Simulation summary

SbNbO₄ in Cmmm by PBEsol -> length of lattice vector a 7.025 angstrom, unit-cell edge length b 7.139 angstrom, length of lattice vector c 3.181 angstrom, D_calc 5.800 g cm⁻³, average nearest-neighbor distance 2.026 angstrom, distance from niobium to the closest atom in its first coordination shell 1.947 angstrom; vs measured: SbNbO4 (stibiocolumbite, Pna21): density 5.68 g/cm³ (calculated from unit cell, X-ray)
ScAgBr₄ in P2/m, -2.4% uniaxial strain parallel to [001] by PBE+D3(BJ) -> first-shell Sc bond distance (max.) 2.697 angstrom, ⟨ε_⊥⟩ 0.554 %
hexagonal close-packed Zr by PET-OMAD-S (machine-learned potential) -> V/N 22.5 Å³/atom; vs measured: volume 23.28 Å³/atom (diffraction)
HfTi₅Si₆ in Pmmm by rSCAN -> calculated E_gap 0.00 eV
ScIn₂Al₂N₅ in R3m by PBE -> calculated E_gap 1.18 eV
Al₃NiN in Pm3̄m by r²SCAN -> average DOS within approximately ±0.2 eV of the Fermi level 0.241 states/eV per atom
CoPt₃Cu₂ in P3m1, -4.5% isotropic strain within the (112̄0) plane by PBEsol -> magnetic moment 0.37 Bohr magnetons per atom
TeSe2 in P43212, -1% biaxial strain in the (110) plane by PBE -> calculated E_gap 0.43 eV
ordered GaTe₀.₂₅Se₀.₇₅ in P3m1, -1.2% uniaxial strain parallel to [112̄0] by PBE+D3(BJ) -> total energy per atom referenced to zero strain 1.025 meV/atom, uniaxial tensile stress (negative in compression) -0.990 GPa
ordered chalcopyrite ZnSnP₂, +1.5% uniaxial strain parallel to [001] by PBE+D3(BJ) -> V/N 23.0 Å³/atom
SnGeSeTe in Pmc21, +2% biaxial strain in the (100) plane by HSE03 -> calculated E_gap 0.66 eV
BaPbCl₆ in R3̄m by HSE06 -> calculated smallest valence-to-conduction band gap at the same k-point 1.505 eV
LaYCu₂Sb₄ in P4mm by r²SCAN+rVV10 -> heat of formation -0.78 eV/atom
YTaO4 in P-4m2 by SevenNet-l3i5 (machine-learned potential) -> V/N 11.6 Å³/atom; vs measured: YTaO4 (P2/c): volume 12.25 Å³/atom (diffraction)
γ-HMnO₂ in P2₁/c by MS2 -> CBM effective mass 1.63 m0
CuInF₄ in C2/m, -0.8% isotropic strain within the (001) plane by PBEsol -> V/N 13.9 Å³/atom
CuInPI in I2₁2₁2₁, +1.5% shear, axes [010] and [001] by PBE -> average nearest-neighbor distance 2.463 angstrom, distance from iodine to the closest atom in its first coordination shell 2.828 angstrom, first-shell I bond distance (max.) 3.060 angstrom
FeSe in Cmme, +1.5% isotropic strain within the (001) plane by rev-vdW-DF2 -> first-shell Fe bond distance (max.) 2.629 angstrom, out-of-plane strain normal to (001) -1.506 %
Ta₂VN₃ in P6̄, -1.5% isotropic strain within the (0001) plane by PBEsol (remark: doubtful) -> average DOS within approximately ±0.2 eV of the Fermi level 0.181 states/eV per atom
BaSrZr₂O₆ in P4/mmm, +3% biaxial (001) strain at constant perpendicular cell length by HSE06@PBE -> calculated smallest valence-to-conduction band gap at the same k-point 5.239 eV
Cd7ZnSe8 in P3m1 by PBEsol -> calculated E_gap 0.53 eV
SiTeO₄ in Cmmm, 10 GPa by PET-OMAD-S+D3(BJ) (machine-learned potential) -> V/N 10.5 Å³/atom
ordered InP₀.₅As₀.₅ in C2 by MS2 -> calculated smallest valence-to-conduction band gap at the same k-point 0.280 eV
Ba₂AlTaO₆ in Fm3̄m, initial space group R3̄ by MACE-MPA-0 (machine-learned potential) -> heat of formation -3.14 eV/atom